DFT results

Compound & Symmetry & Case & Method & Remark & Result & expt. \\
\hline
Ga$_2$Co$_3$Gd & P6/mmm & - & r²SCAN & the magnetic order is undecided & net magnetic moment 0.66 μB/atom & - \\
LuNaO$_2$ & R-3m & - & GGA-PBE & - & theoretical band gap 3.59 eV & - \\
4H-silicon carbide & P6$_3$mc & - & r²SCAN & - & net magnetic moment 0.00 μB/atom & - \\
Cs2Li2CrSe4 & Ibam & double counting: following, kelvin: 600 & PBEsol+DMFT at 600 K, paramagnetic & - & gap of the paramagnet by DMFT 0.6 eV; paramagnet's largest lasting local moment along one axis by DMFT 2.2 μB; largest instantaneous local moment along one axis by DMFT 2.66 μB & - \\
CuMgCa & Pnma & - & GGA-PBE & - & density 3.08 g/cm³; energy above competing phases -3 meV/atom; cohesive energy 2.45 eV/atom; states at Fermi level 0.53 per eV per atom & - \\
CsVS$_2$O$_8$ & P-3 & - & r²SCAN & - & density 3.40 g/cm³; energy above competing phases -54 meV/atom; cohesive energy 4.76 eV/atom & - \\
WKSbO$_6$ & Ima2 & - & DD-r2SCANH with spin-orbit coupling & - & excess of the least direct gap over the band gap by DD-r2SCANH 0.09 eV & - \\
MgMnB$_2$O$_6$ & R-3 & - & r2SCAN+U & - & largest atomic moment 2.66 μB; magnetisation 0.00 T; lead of parallel spins over the best other order -1 meV per magnetic atom & - \\
magnesium hydroxide (Mg(OH)$_2$) & Pna2$_1$ & - & r2SCAN+D3 & - & volume 7.5 Å³/atom & Mg(OH)2 (P-3m1): volume 8.15 Å³/atom (diffraction) \\
Au$_2$KAs & I4$_1$/amd & - & r2SCAN+rVV10 & - & formation energy -0.24 eV/atom & - \\
antifluorite rubidium oxide & Fm-3m & - & r2SCAN with spin-orbit coupling & - & spin splitting at the valence edge in r2SCAN 0.000 meV; Rashba coefficient of the valence edge in r2SCAN 0.00 eV Å; spin splitting at the conduction edge in r2SCAN 0.000 meV; Rashba coefficient of the conduction edge in r2SCAN 0.00 eV Å; valley splitting of the valence edge in r2SCAN 0.000 meV & - \\
Li2Mn2OS2 & I4/mmm & - & r2SCAN+rVV10 & - & net magnetic moment 0.00 μB/atom & - \\
stolzite (lead tungstate) & - & - & HSE & - & theoretical least direct gap 4.55 eV & optical gap 4.2 eV (room-temperature reflectance maximum) \\
CrGe$_2$O$_6$ & P4$_2$/mnm & - & r2SCAN+U & - & density 5.78 g/cm³; energy above competing phases 27 meV/atom & - \\
PbMgGe2O6 & P-3 & - & r2SCAN+rVV10 & - & bulk modulus 64 GPa & - \\
Mg$_2$CaBN$_3$ & P4/mmm & - & GGA-PBE & - & net magnetic moment 0.00 μB/atom & - \\
PdK$_2$Br$_5$ & C2/m & - & r2SCAN+rVV10 & - & volume 31.5 Å³/atom & - \\
VFeCs$_2$F$_6$ & Fm-3m & - & r2SCAN+U & the magnetic order is undecided & net magnetic moment 0.70 μB/atom & - \\
FeSi$_2$O$_6$H & C2 & - & r2SCAN+U & the magnetic order is undecided & net magnetic moment 0.50 μB/atom & - \\
Rb$_2$Ge$_2$O$_3$ & I2$_1$3 & - & a learned potential, harmonic, on a structure that the potential relaxed and DFT didn't & - & lowest optical phonon at Γ (negative if imaginary) by a learned potential 78 cm⁻¹; highest phonon at Γ without the LO shift by a learned potential 727 cm⁻¹; lowest phonon among the waves that double the cell (negative if imaginary) by a learned potential 44 cm⁻¹; most imaginary phonon (negative, or 0 if there is none) by a learned potential 0 cm⁻¹; top of the phonon spectrum by a learned potential 773 cm⁻¹; mean phonon frequency by a learned potential 237 cm⁻¹ & - \\
Ni19O21 & Immm & - & r2SCAN+U & - & density 6.40 g/cm³; energy above competing phases 65 meV/atom; states at Fermi level 0.27 per eV per atom & - \\
NbSc$_2$C$_2$ & P-3m1 & compare: elements & GGA-PBEsol & - & volume in PBEsol 14.18 Å³ per atom; formation energy in PBEsol -0.669 eV per atom & - \\
NbKSe$_2$ & P6$_3$/mmc & - & r2SCAN+rVV10 & - & theoretical band gap 0.88 eV & - \\
Ni$_9$Hf$_2$Sc & R-3m & - & r²SCAN & - & formation energy -0.46 eV/atom & - \\